Calculations on hexagonal MoWSe2S2 in P-6m2 with hybrid DFT (HSE06) yield a calculated least direct gap of 0.89 eV, a calculated band gap with spin-orbit coupling of 0.60 eV and a calculated least direct gap with spin-orbit coupling of 0.60 eV. As measured, MoWSe2S2 (alloy, P63/mmc) has an optical gap of 1.74 eV (nanostructure, UV-Vis absorbance).

With hybrid DFT (HSE06), we obtain for Li2CeS3 in C2/m a calculated least direct gap of 2.39 eV and a calculated band gap with spin-orbit coupling of 2.25 eV.

With hybrid DFT (HSE06), we obtain for Mg2NbN3 in C2/c a calculated least direct gap of 3.02 eV and a calculated band gap with spin-orbit coupling of 2.31 eV.

With hybrid DFT (HSE06), we obtain for tetragonal BeSr2Ge2O7 in P-421m a calculated least direct gap of 5.76 eV and a calculated band gap with spin-orbit coupling of 5.59 eV.

Calculations on monoclinic LaSBr in P21/c with hybrid DFT (HSE06) yield a calculated least direct gap of 3.71 eV and a calculated band gap with spin-orbit coupling of 3.64 eV.

Calculations on scheelite-type OsRbO4 with DFT (r2SCAN) yield a calculated least direct gap of 0.66 eV and a calculated band gap with spin-orbit coupling of 0.50 eV.

With hybrid DFT (HSE06), we obtain for orthorhombic CdCu2SiTe2S2 in Fmm2 a calculated least direct gap of 1.25 eV, a calculated band gap with spin-orbit coupling of 1.13 eV and a calculated least direct gap with spin-orbit coupling of 1.19 eV.

Calculations on monoclinic C8H5NO in P21/c with hybrid DFT (HSE06) yield a calculated least direct gap of 3.91 eV and a calculated band gap with spin-orbit coupling of 3.90 eV. In the lab, C8H5NO (P21/c) shows an optical gap of 1.7 eV (film, UV-vis absorption edge).

With r2SCAN+rVV10, we obtain for monoclinic C10H10Cu3N4O12 in P21/c a calculated least direct gap of 1.59 eV.

Calculations on CsTlTcCl6 in P-31c with r2SCAN+rVV10 yield a calculated least direct gap of 1.97 eV and a calculated band gap with spin-orbit coupling of 1.93 eV.

With hybrid DFT (HSE06), we obtain for orthorhombic ScCuOS in P2221 a calculated least direct gap of 2.66 eV and a calculated band gap with spin-orbit coupling of 2.54 eV.

With hybrid DFT (HSE06), we obtain for trigonal Re2TlRbO8 in P-3m1 a calculated least direct gap of 4.85 eV, a calculated band gap with spin-orbit coupling of 4.68 eV and a calculated least direct gap with spin-orbit coupling of 4.70 eV.

With hybrid DFT (HSE06), we obtain for cubic TaAg3S4 in P-43m a calculated least direct gap of 3.30 eV, a calculated band gap with spin-orbit coupling of 2.73 eV and a calculated least direct gap with spin-orbit coupling of 3.24 eV.

With hybrid DFT (HSE06), we obtain for hexagonal CaP in P-6m2 a calculated least direct gap of 1.76 eV and a calculated band gap with spin-orbit coupling of 0.93 eV.

With hybrid DFT (HSE06), we obtain for orthorhombic RhK5O4F2 in Amm2 a calculated least direct gap of 2.64 eV and a calculated band gap with spin-orbit coupling of 2.58 eV.

With hybrid DFT (HSE06), we obtain for orthorhombic CdHgSe2 in Pmn21 a calculated least direct gap of 0.64 eV, a calculated band gap with spin-orbit coupling of 0.53 eV and a calculated least direct gap with spin-orbit coupling of 0.53 eV.

With DFT (r2SCAN), we obtain for orthorhombic RuRb2CsF6 in Pmmn a calculated least direct gap of 0.83 eV.

With hybrid DFT (HSE06), we obtain for orthorhombic Ti2Ca3O7 in Imm2 a calculated least direct gap of 4.22 eV and a calculated band gap with spin-orbit coupling of 3.73 eV. In the lab, Ti2Ca3O7 (Cmc21) shows a band gap of 3.94 eV (single crystal, 300 K, optical absorption).

Calculations on hexagonal RbAs4O6I in P6/mmm with hybrid DFT (HSE06) yield a calculated least direct gap of 4.21 eV, a calculated band gap with spin-orbit coupling of 3.57 eV and a calculated least direct gap with spin-orbit coupling of 4.13 eV.

Calculations on K6ZnO4 in P63mc with hybrid DFT (HSE06) yield a calculated least direct gap of 3.05 eV and a calculated band gap with spin-orbit coupling of 3.03 eV.

With hybrid DFT (HSE06), we obtain for C2H5ClZn in Pbca a calculated least direct gap of 4.83 eV and a calculated band gap with spin-orbit coupling of 4.78 eV.

With hybrid DFT (HSE06), we obtain for triclinic C8H7NdO9 in P-1 (remark: 4f levels left out) a calculated least direct gap of 6.07 eV.

Calculations on Rb3BiSc2Se6 in C2/m with hybrid DFT (HSE06) yield a calculated least direct gap of 3.20 eV, a calculated band gap with spin-orbit coupling of 2.51 eV and a calculated least direct gap with spin-orbit coupling of 2.54 eV.

With hybrid DFT (HSE06), we obtain for orthorhombic Tl3LiF4 in Pmn21 a calculated least direct gap of 3.83 eV, a calculated band gap with spin-orbit coupling of 3.46 eV and a calculated least direct gap with spin-orbit coupling of 3.66 eV.